Calculated properties

PBE+U predicts that SnZrHfSiO8 [Pmmm] has a theoretical E_gap of 1.62 eV.
PBEsol predicts that a free-standing 2D crystal of GeSSe (-1.5% equibiaxial in-plane strain) (remark: doubtful: the k-mesh, or the interpolation on it, may be too coarse) has a theoretical E_gap of 0.00 eV.
PBE gives intermetallic TaMo2Cu2Al6 [Cm] (biaxially strained by +1.6% in the (001) plane) a theoretical E_gap of 0.00 eV.
LDA predicts that lithium lanthanum cadmium antimonide (LiLaCdSb2) [Pmmm] (under an applied pressure of 5 GPa) has a theoretical E_gap of 0.00 eV.
HSE06 predicts that Sc3Ga2N5 [I4/mmm] has a theoretical E_gap of 1.56 eV.
LDA predicts that ZrTi3N4 [R-3m] (+1.5% biaxial strain in the (0001) plane) has a theoretical E_gap of 0.00 eV.
HSE06@PBE gives SnGeSi6 [P-42m] a theoretical E_gap of 0.66 eV.
SCAN predicts that Ti2ZrHfGe2Si6 [C2] has a theoretical E_gap of 0.00 eV.
PBE gives Rb2Cs3Br2I3 [I4/mmm] (uniaxial strain ε = +1.6% along [001]) a theoretical E_gap of 3.77 eV.
LDA predicts that strontium nitride (Sr2N) [R-3m] (constrained to the Ba2N lattice) has a theoretical E_gap of 0.00 eV.
HSE06@PBE gives B6N5P [R3] (-3.6% biaxial strain in the (0001) plane, other dimensions held) a theoretical E_gap of 4.31 eV.
HSE06 predicts that strontium titanium nitride (SrTiN2) [P4/nmm] (under an applied pressure of 5 GPa) has a theoretical E_gap of 1.81 eV. In the lab, SrTiN2 (P4/nmm) at ambient pressure shows a band gap of 1.63 eV (polycrystal, optical absorption edge).
PBEsol predicts that barium zirconium tin oxide (Ba3ZrSn2O9) [P4/mmm] (under biaxial strain of +2.4% in the (001) plane, other dimensions fixed) has a theoretical E_gap of 0.53 eV.
PBEsol gives Al2In2N3As [Pm] (shear strain of +1.12% between the [100] and [010] directions) a theoretical E_gap of 0.00 eV.
PBEsol gives gallium aluminum arsenide (Ga5AlAs6) [R3] (biaxially strained by +1.2% in the (0001) plane) a theoretical E_gap of 0.46 eV.
vdW-DF-C09 predicts that barium tin niobium oxide (BaSnNb2O6) [P4/mmm] (constrained to the PbSnNb2O6 lattice) has a theoretical E_gap of 0.00 eV.